{"compound": "RbZn2BO3F2", "space_group": "R32", "method": "SevenNet-l3i5 (machine-learned potential)", "volume per atom [Å³/atom]": 17.9}
{"compound": "Sn4Pb2V6Gd", "space_group": "P6/mmm", "method": "PBE+U", "lattice constant a [Å]": 5.562, "c lattice constant [Å]": 9.342}
{"compound": "CuCoTi2", "space_group": "P4/mmm", "method": "r²SCAN", "average DOS within approximately ±0.2 eV of the Fermi level [states/eV per atom]": 0.711, "⟨vF⟩ [10⁵ m/s]": 3.270}
{"compound": "Au2AgIn3Sn6", "space_group": "Cm", "method": "GGA-PBEsol", "volume per atom [Å³/atom]": 23.9}
{"compound": "colquiriite-type VCaLiF6", "space_group": "P-31c", "method": "MACE-MPA-0 (machine-learned potential)", "volume per atom [Å³/atom]": 13.2}
{"compound": "copper aluminium ditelluride (CuAlTe2)", "space_group": "P3m1", "method": "GGA-PBEsol", "lattice constant a [Å]": 4.236, "c lattice constant [Å]": 6.963, "density ρ [g/cm3]": 5.304, "average nearest-neighbour interatomic distance [Å]": 2.550, "minimum first-shell coordination distance d_min of Te [Å]": 2.518, "longest Te–neighbour distance in the first coordination sphere [Å]": 2.724, "experimental value": "CuAlTe2 (chalcopyrite, I-42d): density 5.5 g/cm³"}
{"compound": "ZnMn", "space_group": "Pm-3m", "method": "MACE-MPA-0 (machine-learned potential)", "volume per atom [Å³/atom]": 13.7, "experimental value": "volume 14.47 Å³/atom (diffraction)"}
{"compound": "NiCo8Fe2Mn", "space_group": "Cmm2", "system": "(001) plane strained biaxially by -3.6%, remaining dimensions unchanged", "method": "GGA-PBE", "average nearest-neighbour interatomic distance [Å]": 2.409, "minimum first-shell coordination distance d_min of Mn [Å]": 2.427, "longest Mn–neighbour distance in the first coordination sphere [Å]": 2.510}
{"compound": "TiP-type molybdenum monocarbide", "method": "GGA-PBE", "remark": "doubtful: it includes the strain energy of another functional's geometry", "E_f [eV atom⁻¹]": -0.07, "experimental value": "MoC (simple hexagonal, P-6m2): formation enthalpy -8.4 kJ/mol (298 K)"}
{"compound": "AlV2O4", "space_group": "I4_1/amd", "system": "-1.5% isotropic strain within the (001) plane", "method": "GGA-PBEsol", "remark": "doubtful", "average DOS within approximately ±0.4 eV of the Fermi level [states/eV per atom]": 0.373}
{"compound": "YPt3", "space_group": "Pm-3m", "system": "on the lattice of ScPt3", "method": "LDA", "average DOS within approximately ±0.2 eV of the Fermi level [states/eV per atom]": 0.605, "⟨vF⟩ [10⁵ m/s]": 4.489}
{"compound": "PbTiBa2O6", "space_group": "Amm2", "method": "MACE-MPA-0 (machine-learned potential)", "B0 [GPa]": 84}
{"compound": "rhombohedral lanthanum gallium oxide", "method": "WC", "computed bandgap [eV]": 3.25, "experimental value": "LaGaO3 (Pnma): band gap 4.4 eV"}
{"compound": "Bi2Ga2Cd", "space_group": "Cmmm", "method": "r²SCAN+D3(BJ)", "lattice constant a [Å]": 3.391, "lattice constant b [Å]": 24.92, "c lattice constant [Å]": 3.091, "density ρ [g/cm3]": 8.515, "average nearest-neighbour interatomic distance [Å]": 2.854}
{"compound": "NiPtCoMn", "space_group": "Pmmm", "method": "rev-vdW-DF2", "remark": "doubtful: it includes the strain energy of another functional's geometry", "E_f [eV atom⁻¹]": -0.13}
{"compound": "AgAuF4", "space_group": "I4/mcm", "system": "+1% biaxial strain in the (001) plane", "method": "PBE0@PBE", "computed bandgap [eV]": 3.84}
{"compound": "VNaO2", "space_group": "C2/m", "method": "AM05", "magnetization M [μB per atom]": 0.00}
{"compound": "FeHfB", "space_group": "P-62m", "method": "GGA-PBEsol", "lattice constant a [Å]": 6.165, "c lattice constant [Å]": 3.137, "density ρ [g/cm3]": 11.83, "average nearest-neighbour interatomic distance [Å]": 2.303}
{"compound": "MgAgBO3", "space_group": "C2/c", "system": "with the lattice vectors of NaMgBO3", "method": "GGA-PBEsol", "average nearest-neighbour interatomic distance [Å]": 1.684, "average Ag-site bond length (8 nearest neighbors) [Å]": 2.567}
{"compound": "BSb3As4", "space_group": "Amm2", "method": "GGA-PBEsol", "volume per atom [Å³/atom]": 22.8}
{"compound": "In2GaAlP4", "space_group": "P3m1", "method": "GGA-PBE", "density ρ [g/cm3]": 3.963, "average nearest-neighbour interatomic distance [Å]": 2.449, "lattice constant a [Å]": 4.041, "c lattice constant [Å]": 13.34, "average P-site bond length (4 nearest neighbors) [Å]": 2.485}
{"compound": "ordered Hf0.5Zr0.25Ti0.25O2", "space_group": "C222", "system": "+3% isotropic strain within the (001) plane", "method": "GGA-PBEsol", "longest Ti–neighbour distance in the first coordination sphere [Å]": 2.072, "relative change in the (001) interplanar spacing [%]": -3.668}
{"compound": "Ni4Co2FeMn", "space_group": "Pmm2", "method": "GGA-PBE", "average DOS within approximately ±0.2 eV of the Fermi level [states/eV per atom]": 1.035, "DOS spin polarization near EF [%]": -1.65, "largest local spin magnetic moment μ_spin [Bohr magnetons]": 2.728}
{"compound": "cubic zinc fluorozirconate", "method": "GGA-PBE", "computed bandgap [eV]": 6.41}